At the r2SCAN meta-GGA level, hexagonal ZrCr2B6 (P6/mmm) (spin polarization neglected) shows a volume of 8.3 Å³ per atom.
According to DFT (PBE), hexagonal LaGa2Ge2 (P6_3/mmc) has a volume of 24.4 Å³ per atom.
According to r2SCAN meta-GGA, ReOs4Al3 (Im-3m) has a volume of 13.8 Å³ per atom.
As measured, Sb2O3 (Fd-3m) has a volume of 17.17 Å³/atom (diffraction). According to DFT (PBE), cubic diantimony trioxide (I-43m) has a volume of 31.8 Å³ per atom.